Simulation summary

compound  symmetry  theory  result  observed
francisite (BiCu3O2(SeO3)2Cl)  -  r2SCAN  theoretical lowest direct bandgap 1.21 eV  -
GdVO4  I41/amd  BLYP  mean atomic volume 14 Å³/atom  volume = 13.63 Å³/atom (diffraction)